First-principles data

compound  space group  case  measured  method  bandgap from single-shot GW on top of HSE06 [eV]  minimum spin-conserving direct band gap (HSE06+G0W0) [eV]  energy separation between spin-up and spin-down conduction band minima from one-shot GW on HSE06 [eV]  VBM exchange splitting ΔEex (G₀W₀/HSE06) [eV]
Cs2CrF6  Fm-3m  start: HSE06  -  G₀W₀@HSE06  5.17  5.18  1.36  1.85
NiMnO2  R-3m  start: HSE06  -  G₀W₀@HSE06  3.79  4.07  0.00  0.00
iron(II) oxide  P2_1/c  start: HSE06  -  G₀W₀@HSE06  2.16  2.43  0.09  0.16
jacobsite (manganese ferrite)  -  start: HSE06  MnFe2O4 (Fd-3m): band gap = 1.5 eV (nanostructure, 6 nm, diffuse reflectance)  G₀W₀@HSE06  2.29  2.29  2.12  1.09
LiNbO3-type manganese titanate  -  start: HSE06  -  G₀W₀@HSE06  3.98  3.99  0.00  0.00
rhombohedral La2NiMnO6  R-3  start: HSE06  La2NiMnO6 (monoclinic B-site ordered double perovskite, P21/c): band gap = 1.42 eV (ceramic, UV-visible absorption)  G₀W₀@HSE06  3.30  3.91  0.82  0.26
Fe3VO6  R3  start: HSE06  -  G₀W₀@HSE06  2.22  2.30  0.46  1.68
Li2Mn2O3  I-4m2  start: HSE06  -  G₀W₀@HSE06  3.80  4.00  0.00  0.00